DFT (PBEsol) gives MoPSb [Cmc2_1] (-2.4% biaxial strain in the (100) plane) a volume of 17.0 Å³/atom.

DFT (PBEsol) gives β-PbO2 [P42/mnm] (+0.5% biaxial strain in the (110) plane) a volume of 14.3 Å³/atom. In the lab, unstrained PbO2 (P42/mnm) shows a volume of 13.87 Å³/atom (diffraction).

SevenNet-l3i5 (machine-learned potential) gives Fe7Pd9 [I4/mmm] (+0.5% biaxial strain in the (110) plane) (remark: not the ground state; doubtful: it relaxed to a cell whose proportions differ from the given one's by over 8%) a volume of 14.2 Å³/atom.

r2SCAN meta-GGA gives Sc4S3 [Cmmm] a volume of 19.2 Å³/atom.

DFT (PBEsol) gives AgTeS2 [Pmn21] a volume of 23.1 Å³/atom.

DFT (PBEsol) gives CdZnO2 [P3m1] (+1% uniaxial strain along [1-100]) a volume of 14.0 Å³/atom.

r2SCAN meta-GGA gives YSc2Al2N5 [I4/mmm] a volume of 11.2 Å³/atom.

DFT (PBEsol) gives Tl2Cu2TiSe4 [C2/m] a volume of 21.4 Å³/atom.

EAM (force field) predicts that Fe4Co3 [I4/mmm] has a volume of 11.4 Å³/atom.

DFT (PBEsol) predicts that Cu2SnTe3 [Cc] (-1% uniaxial strain along [001]) has a volume of 27.9 Å³/atom.

MACE-MPA-0 (machine-learned potential) gives V3FeCo4 [I4/mmm] a volume of 11.4 Å³/atom.

r2SCAN meta-GGA predicts that pyrochlore NaTaO3 has a volume of 14.1 Å³/atom. As measured, NaTaO3 (Pnma) has a volume of 12.54 Å³/atom (diffraction).

r²SCAN+rVV10 predicts that TiRuBr6 [P-31m] (-0.5% biaxial strain in the (0001) plane) has a volume of 26.9 Å³/atom.

DFT (PBEsol) predicts that V2CrMn3 [R-3m] has a volume of 11.6 Å³/atom.

HSE06 hybrid DFT predicts that Pb3Cd2S5 [I4/mmm] (-1.5% biaxial strain in the (100) plane) has a volume of 23.9 Å³/atom.

r2SCAN meta-GGA predicts that PbPtF6 [R-3m] has a volume of 13.6 Å³/atom.

r2SCAN meta-GGA gives Nb5Ge3 [I4/mcm] a volume of 16.8 Å³/atom.

BEEF-vdW gives Hf3Co2Ru2Si5 [Pmm2] a volume of 16.3 Å³/atom.

r2SCAN meta-GGA predicts that MgPb3S3Se [R3m] (+4.5% biaxial strain in the (0001) plane) has a volume of 26.1 Å³/atom.

PET-OMat-S (machine-learned potential) predicts that Pt2Cu2Zn [R-3m] has a volume of 14.0 Å³/atom.

PET-MAD-S 1.6 (machine-learned potential) predicts that Zn3Ga2Se6 [R3] has a volume of 24.0 Å³/atom.

PET-OMat-S (machine-learned potential) gives Cd3Be2Se5 [Imm2] a volume of 24.2 Å³/atom.

PET-MAD-S 1.6 (machine-learned potential) gives AgCdAlTe3 [Cm] (-0.8% biaxial strain in the (001) plane) a volume of 32.0 Å³/atom.

BLYP predicts that La6Pt2Au [P-31m] has a volume of 37.4 Å³/atom.

SOGGA gives Ag3I2ClBr6 [C2/m] a volume of 28.4 Å³/atom.

r2SCAN meta-GGA predicts that HgMg2Te3 [Imm2] has a volume of 34.3 Å³/atom.

DFT (PBEsol) gives Hf2TaFe4Ge4 [Immm] a volume of 14.2 Å³/atom.

DFT (PBEsol) gives ScSiGeTaO8 [I-4m2] a volume of 10.8 Å³/atom.

DFT-LDA predicts that Y2TiIr3 [P4/mmm] has a volume of 17.2 Å³/atom.

SCAN gives CsHgInCl6 [P312] a volume of 34.2 Å³/atom.

MACE-MPA-0 (machine-learned potential) gives ordered Hf0.5Zr0.5O2 [I4_1/a] (+1% biaxial strain in the (001) plane) a volume of 11.7 Å³/atom.

SevenNet-0 (machine-learned potential) gives Pb3TeSeI2 [Cm] a volume of 40.4 Å³/atom.